Simulation summary

M08-HX predicts that Mg2Sn3S3Se2 (space group R-3m) (with the lattice vectors of Mg2Pb3S3Se2) has a calculated lowest direct bandgap of 2.577 eV. r2SCAN+rVV10 gives P2S (space group P21/m) a calculated lowest direct bandgap of 0.702 eV. HISS+SOC gives SrAu2O4 (strontium gold oxide) (space group I41/a) (with the lattice vectors of BaAu2O4) a calculated lowest direct bandgap of 3.961 eV. HSE06 gives Ca2RuH6 (calcium ruthenium hydride) (space group Fm-3m) (with the lattice vectors of Sr2RuH6) a calculated lowest direct bandgap of 3.620 eV. DD-r2SCANH gives Ga4Al3PAs6 (space group R3m) (-3% uniaxial deformation along [0001]) a calculated lowest direct bandgap of 1.670 eV. GW (G0W0@r2SCAN) predicts that ordered K0.5Na0.5TlI2 (space group P2/m) (+3% uniaxial deformation along [100]) has a calculated lowest direct bandgap of 4.444 eV. SCAN predicts that TiAuIn (space group F-43m) (on the lattice of HfAuIn) has a calculated lowest direct bandgap of 1.081 eV. rVV10 gives lead(II) oxide (space group Pnma) (-2% equibiaxial strain in (100)) a calculated lowest direct bandgap of 1.638 eV. Experiment gives unstrained PbO (P4/nmm) a smallest direct gap of 2.84 eV (300 K, optical absorption).